Computed values

HfVO4 in #113, +2% biaxial strain in the (001) plane by PBE => N(E) within ~0.4 eV of EF 0.372 states/eV per atom, DOS spin polarization near EF 97.66 %, maximum local spin moment 1.014 Bohr magnetons
GaPN2 in #189 by LDA => N(E) within ~0.4 eV of EF 0.272 states/eV per atom
CoWP in Pnma by r2SCAN => N(E) within ~0.4 eV of EF 0.552 states/eV per atom
Li9Sn4 in P63/mmc by PW91 => N(E) within ~0.4 eV of EF 0.234 states/eV per atom
NbWAl10 in #149, +3% biaxial strain in the (0001) plane by PW91 => N(E) within ~0.4 eV of EF 0.311 states/eV per atom
Co2AuCu3Sn6 in P312, +3.6% uniaxial strain along [11-20] by LAK => N(E) within ~0.4 eV of EF 0.453 states/eV per atom
MnO2 in Pa-3, spins ferromagnetic by PBE => N(E) within ~0.4 eV of EF 0.251 states/eV per atom, DOS spin polarization near EF 24.58 %, maximum local spin moment 2.632 Bohr magnetons; vs experimental value: MnO2 (P42/mnm): ordered moment = 2.34 μB (for Mn)
Co3Ru2Si10 in #139 by PBEsol => N(E) within ~0.4 eV of EF 0.420 states/eV per atom
CrFePtNi in #25, +1.5% biaxial strain in the (100) plane, other dimensions held by r2SCAN => N(E) within ~0.4 eV of EF 0.805 states/eV per atom, DOS spin polarization near EF -3.28 %, maximum local spin moment 3.206 Bohr magnetons, strain energy Es 7.243 meV/atom, mean in-plane normal stress in the tension-positive convention 6.023 GPa
NbO2 in C2/m, on the lattice of VO2 by PBE => N(E) within ~0.4 eV of EF 0.125 states/eV per atom
PbRe2O6 in #166, +1.2% uniaxial strain along [0001] by PBE => N(E) within ~0.4 eV of EF 0.411 states/eV per atom, uniaxial tensile stress (negative in compression) 4.548 GPa
Lu4CoSn8 in #25, +1% biaxial strain in the (001) plane by r2SCAN => N(E) within ~0.4 eV of EF 0.472 states/eV per atom, strain energy Es 1.642 meV/atom, mean in-plane normal stress in the tension-positive convention 1.258 GPa
AlB2As3 in #187 by revPBE+D3(BJ) => N(E) within ~0.4 eV of EF 0.261 states/eV per atom
Nb3MoO8 in #65, -3% biaxial strain in the (100) plane by r2SCAN => N(E) within ~0.4 eV of EF 0.251 states/eV per atom, DOS spin polarization near EF -15.96 %, maximum local spin moment 1.892 Bohr magnetons, strain energy Es 44.31 meV/atom, mean in-plane normal stress in the tension-positive convention -21.04 GPa
ZrWSe2Te2 in #156 by r2SCAN (remark: doubtful) => N(E) within ~0.4 eV of EF 0.475 states/eV per atom
TiIrO4 in #47, -1% uniaxial strain along [010] by PBE => N(E) within ~0.4 eV of EF 0.253 states/eV per atom, strain energy Es 1.547 meV/atom, uniaxial tensile stress (negative in compression) -4.308 GPa